{"formula": "hcp cobalt", "sg": "P63/mmc, No. 194", "xc": "PBE", "net magnetic moment [μB/atom]": 1.64, "experiment": "saturation moment per atom 1.72 μB (bulk)"}
{"formula": "InTiF4", "sg": "P-43m", "case": "(110) surface, 7.2 Å film", "xc": "SevenNet-0 (machine-learned potential)", "surface energy [J/m2]": 0.11}
{"formula": "Ta3NbN4O4", "sg": "P1", "xc": "PBE", "remark": "doubtful", "mean electron effective mass [m_e]": 0.92}
{"formula": "dibarium nitride", "sg": "R-3m, No. 166", "case": "(10-11) surface plane, 13.4 Å thin film", "xc": "PBEsol", "surface energy [J/m2]": 0.29}
{"formula": "MoRu3Cu2", "sg": "P-6m2, No. 187", "case": "Au on the Ru site (next to 3 Cu, 3 Mo and 6 Ru), doped with 16.7% gold", "xc": "rSCAN", "density of states within about 0.4 eV of the Fermi level [states/eV per atom]": 0.934}
{"formula": "TaMoS4", "sg": "P-6m2, No. 187", "case": "In on the Mo site, sublattice concentration 1/4", "xc": "PBE+D3(BJ)", "substitution energy [eV]": 4.80}
{"formula": "ordered Si0.875Ge0.125", "sg": "Cm, No. 8", "case": "neutral Si-site vacancy (site 7 of 7), Ge-rich environment, 32 atoms per supercell", "xc": "r2SCAN", "remark": "doubtful: the cell, or its vacuum, may be too small for this result", "formation energy [eV]": 3.01}
{"formula": "antimony selenide", "sg": "Pnma, No. 62", "case": "2D sheet, 3-layer-thick film", "xc": "rev-vdW-DF2", "electron affinity [eV]": 4.62, "experiment": "Sb2Se3 (Pnma): electron affinity 4.15 eV"}
{"formula": "Hf5NbC6", "sg": "P-3m1, No. 164", "case": "Sn on the Nb site, sublattice concentration 1/4", "xc": "PBEsol", "substitution energy [eV]": 5.43}
{"formula": "Ti2VCN2", "sg": "P3m1, No. 156", "case": "neutral N-site vacancy (next to 3 Ti and 3 V), 24-atom host supercell", "xc": "PBEsol", "mean outward shift of the defect site's first shell of neighbours [Å]": 0.059, "largest shift of a host atom [Å]": 0.084}
{"formula": "tetragonal barium titanate", "sg": "P4mm, No. 99", "xc": "PBE", "volume [Å³/atom]": 13.5, "experiment": "volume 12.86 Å³/atom (diffraction)"}
{"formula": "HfSiO4", "sg": "I41/amd", "case": "In substituting for Hf, 1 in 6", "xc": "MACE-MPA-0 (machine-learned potential)", "substitution energy [eV]": 7.95}
{"formula": "AgTaS3", "sg": "Cmcm, No. 63", "case": "(110) surface plane, 6.5 Å thin film", "xc": "WC", "electron affinity [eV]": 5.07}
{"formula": "MgMn6SnGe5", "sg": "P-6m2, No. 187", "xc": "LDA", "density of states within about 0.4 eV of the Fermi level [states/eV per atom]": 0.756, "spin polarisation near the Fermi level [%]": -0.47, "largest spin moment on one atom [μB]": 2.005}
{"formula": "TaNiAl2", "sg": "I-4m2, No. 119", "case": "(100) surface plane, 3.7 Å thin film", "xc": "LDA", "computed band gap [eV]": 0.00}
{"formula": "α-quartz GeO2", "sg": "P3221", "xc": "LDA", "volume [Å³/atom]": 12.9, "experiment": "volume 13.54 Å³/atom (298 K, diffraction)"}
{"formula": "Cd3HgCl5Br3", "sg": "Cm", "case": "sheet, 1 layer", "xc": "PBEsol+D3(BJ)", "remark": "doubtful: it includes the strain energy of another functional's geometry", "formation energy [eV/atom]": -0.96}
{"formula": "tantalum pentoxide", "sg": "Cmmm, No. 65", "case": "(110) surface plane, 7.4 Å thin film", "xc": "optB88-vdW", "electron affinity [eV]": 4.11, "experiment": "Ta2O5 (phase not stated): electron affinity 3.2 eV"}
{"formula": "CdHgSSe", "sg": "R3m, No. 160", "case": "neutral Hg-site vacancy, 28-atom host supercell", "xc": "r2SCAN", "remark": "doubtful", "net spin moment of the cell [μB]": 0.477, "largest spin moment on one atom [μB]": 0.051}
{"formula": "Ga6NP2As3", "sg": "Cm, No. 8", "case": "neutral P on the As site (site 1 of 3), 36-atom host supercell", "xc": "r2SCAN", "computed gap between filled and empty levels [eV]": 0.000}
{"formula": "VTaC2", "sg": "R-3m, No. 166", "case": "Nb on the Ta site, sublattice concentration 1/7", "xc": "LDA", "substitution energy [eV]": 0.09}
{"formula": "Ga2AlInAsSb3", "sg": "Cm", "xc": "PBE", "remark": "doubtful: it includes the strain energy of another functional's geometry", "formation energy [eV/atom]": -0.16}
{"formula": "HfZrZn", "sg": "I4mm, No. 107", "case": "(110) surface plane, 11.4 Å thin film", "xc": "LDA", "density of states within about 0.2 eV of the Fermi level [states/eV per atom]": 1.006}
{"formula": "ordered Sn0.125Ge0.875", "sg": "R3m, No. 160", "case": "Bi on the Sn site, sublattice concentration 1/4", "xc": "GFN1-xTB (tight binding)", "density of states within about 0.4 eV of the Fermi level [states/eV per atom]": 0.136}
{"formula": "lithium gallate", "sg": "P41212, No. 92", "xc": "PBEsol", "lattice constant a [Å]": 5.300, "lattice constant c [Å]": 6.386, "density [g/cm³]": 4.023, "mean distance to the nearest neighbour [Å]": 1.863, "shortest distance between two atoms [Å]": 1.839, "experiment": "LiGaO2 (orthorhombic, point group mm2, Pna21): density 4.187 g/cm³ (single crystal)"}
{"formula": "ordered In0.5Al0.5P", "sg": "P-4m2, No. 115", "xc": "LDA", "remark": "doubtful: it includes the strain energy of another functional's geometry", "formation energy [eV/atom]": -0.41}
{"formula": "WMo2", "sg": "I4/mmm, No. 139", "case": "(110) surface plane, 4.4 Å thin film", "xc": "optB88-vdW", "remark": "doubtful: it includes the strain energy of another functional's geometry", "surface energy [J/m2]": 3.03}
{"formula": "ordered Sn0.5Si0.5O2", "sg": "P2, No. 3", "case": "N on the O site (site 2 of 6), doped with 8.33% nitrogen", "xc": "mBJ", "net spin moment of the cell [μB]": 1, "largest spin moment on one atom [μB]": 0.640}
{"formula": "Ba2TiMnO6", "sg": "Fm-3m, No. 225", "case": "Na on the Ba site, sublattice concentration 1/8", "xc": "PBEsol", "remark": "not the ground state; doubtful", "substitution energy [eV]": 4.21}
{"formula": "indium monosulfide", "sg": "P63/mmc, No. 194", "case": "2D sheet, layer number N = 1", "xc": "optB86b-vdW", "electron affinity [eV]": 4.68}
{"formula": "SnGeSeTe", "sg": "Pmn21, No. 31", "case": "ε_biaxial = -3%, strain plane (010) in the ordered-cell basis", "xc": "rev-vdW-DF2", "lattice constant a [Å]": 4.076, "lattice constant b [Å]": 12.01, "lattice constant c [Å]": 4.337}
{"formula": "HgCr2S4", "sg": "I41/amd", "case": "Sb substituting for Hg, 1 in 4", "xc": "PBEsol", "net spin moment of the cell [μB]": 23.38, "largest spin moment on one atom [μB]": 2.621}